Computed values

Formula, Symmetry, Case, Functional, Remark, Result, measured
TiSi, Cmmm, "+3% biaxial strain in the (001) plane, other dimensions held", PBE, -, mean distance to the nearest neighbour 2.678 Å; shortest distance from Si to its first shell of neighbours 2.678 Å; longest distance from Si to its first shell of neighbours 2.877 Å, -
monoclinic Ag3Ca2Ga3, Pm, +3% biaxial strain in the (010) plane, PET-OMat-S (machine-learned potential), -, "energy relative to the unstrained cell 8.137 meV/atom; mean in-plane stress, positive in tension 1.959 GPa", -
orthorhombic Al3Mg, Cmmm, "+3% biaxial strain in the (001) plane, other dimensions held", r2SCAN, doubtful, energy relative to the unstrained cell 14.88 meV/atom, -
PdNiSi2, P21, -0.5% biaxial strain in the (010) plane, PBE, -, lattice constant a 4.509 Å; lattice constant b 4.960 Å; lattice constant c 4.677 Å; density 7.032 g/cm³; mean distance to the nearest neighbour 2.421 Å; shortest distance from Pd to its first shell of neighbours 2.436 Å, -
rhombohedral Cd2SSe, R3m, +1% biaxial strain in the (0001) plane, Stillinger-Weber (force field), -, volume 26.6 Å³/atom, -
ZrAg, Pm-3m, -, EAM (force field), -, energy relative to the P4/nmm structure 44.56 meV/atom, -
brookite TiO2, Pbca, -1.5% uniaxial strain along [010], Buckingham (force field), -, "energy relative to the unstrained cell 0.875 meV/atom; uniaxial stress, positive in tension -1.718 GPa", -
trigonal C2HfSi, P3m1, -, SevenNet-0 (machine-learned potential), -, formation energy -0.19 eV/atom, -
trigonal Al2As3Ga, P3m1, "+1.5% biaxial strain in the (0001) plane, other dimensions held", r2SCAN, -, "energy relative to the unstrained cell 5.849 meV/atom; mean in-plane stress, positive in tension 2.644 GPa", -
cubic KLaO6Ti2, Fm-3m, on the lattice of KLaHf2O6, PBEsol, -, computed smallest direct gap 1.434 eV, -
orthorhombic GeNi2Si, Pmm2, -, SCAN, -, computed band gap 0.00 eV, -
cubic nickel, Fm-3m, "-1.5% biaxial strain in the (111) plane, other dimensions held", PBEsol, -, computed band gap 0.00 eV, "unstrained Ni (Fm-3m): band gap = 0 eV (a metal, no gap)"
orthorhombic NiSi2Ta, Pmn21, -, LDA (VWN), -, density of states within about 0.2 eV of the Fermi level 0.562 states/eV per atom, -
trigonal BiCs4F12Ta, P-3m1, -, PBE, -, lattice constant a 6.730 Å; lattice constant c 11.04 Å; density 4.407 g/cm³; mean distance to the nearest neighbour 2.301 Å, -
Ruddlesden-Popper O4Sr2Zr, I4/mmm, -4.5% biaxial strain in the (001) plane, GW (G0W0 from PBE), -, computed smallest direct gap 5.564 eV, -
monoclinic S8SnTi2W, C2/m, -, TPSS, doubtful: it includes the strain energy of another functional's geometry, formation energy -0.85 eV/atom, -
tetragonal BiNbO6Pb2, P4/mmm, -, PBE, -, density 8.637 g/cm³; mean distance to the nearest neighbour 2.250 Å; lattice constant a 4.281 Å; lattice constant c 8.521 Å; mean distance from the Pb site to its 12 nearest neighbours 3.024 Å, -
tetragonal MnNi6Pt, P4/mmm, -, MACE-MPA-0 (machine-learned potential), -, volume 11.8 Å³/atom, -
hexagonal NbS8W3, P-6m2, -, PBEsol, -, density of states within about 0.4 eV of the Fermi level 0.189 states/eV per atom, -
cubic AgCoCuSn, F-43m, at 10 GPa, LDA (VWN), doubtful, magnetic moment 0.06 μB/atom, -
BrRe3Se2Te2, -, 2D sheet, PBEsol, -, ionization potential 5.92 eV, -
tetragonal MoNb, P4/mmm, -, PBE, -, "Drude plasma energy (mean over directions) 8.111 eV; Drude plasma energy (in the basal plane) 7.974 eV; Drude plasma energy (along c) 8.379 eV; resistivity times mean free path, ρλ (mean over directions) 6.102 10⁻¹⁶ Ω m²; resistivity times mean free path, ρλ (in the basal plane) 6.304 10⁻¹⁶ Ω m²; resistivity times mean free path, ρλ (along c) 5.734 10⁻¹⁶ Ω m²", -
trigonal CoCuNb2Sn2, P3m1, "+4.5% uniaxial strain along [1-100], other dimensions held", PBE, -, "density of states within about 0.2 eV of the Fermi level 0.893 states/eV per atom; energy relative to the unstrained cell 20.90 meV/atom; uniaxial stress, positive in tension 7.800 GPa", -
TaReS4, P-6m2, -, rev-vdW-DF2, -, density 7.420 g/cm³; mean distance to the nearest neighbour 2.435 Å; lattice constant a 3.286 Å; lattice constant c 11.86 Å; mean distance from the Ta site to its 6 nearest neighbours 2.467 Å, -
tetragonal CoF4In2, I4/mmm, -, PBEsol, -, density of states within about 0.2 eV of the Fermi level 0.718 states/eV per atom; spin polarisation near the Fermi level -99.98 %; largest spin moment on one atom 2.519 μB, -
rhombohedral CdPbSiTe4, R3m, -, rev-vdW-DF2, -, volume 30.1 Å³/atom, -
cubic MoTi, Pm-3m, -, PBE, -, density 7.514 g/cm³; mean distance to the nearest neighbour 2.743 Å; lattice constant a 3.168 Å; mean distance from the Ti site to its 8 nearest neighbours 2.743 Å, -
tetragonal GST124, I-4m2, -, LDA, -, formation energy 0.03 eV/atom, "GeSb2Te4 (layered tetradymite-like, R-3m): formation enthalpy = -79.14 kJ/mol, or -0.1172 eV/atom (298 K, silver-saturated, extrapolated from 455-505 K, EMF of galvanic cells)"
hexagonal HfN2W, P-6, -, SevenNet-l3i5 (machine-learned potential), -, volume 11.7 Å³/atom, -
trigonal C2Ge2Si3Zr, P3m1, at 6 GPa, GFN1-xTB (tight binding), -, density of states within about 0.2 eV of the Fermi level 0.564 states/eV per atom, -
rhombohedral ClCu3S3Te, R3m, +1.5% shear strain between [1-100] and [11-20], WC, -, hole mass (harmonic mean over directions) 0.827 m_e, -
cubic AsBr6Cs2Cu, Fm-3m, -, HSE06, -, computed band gap 1.08 eV, -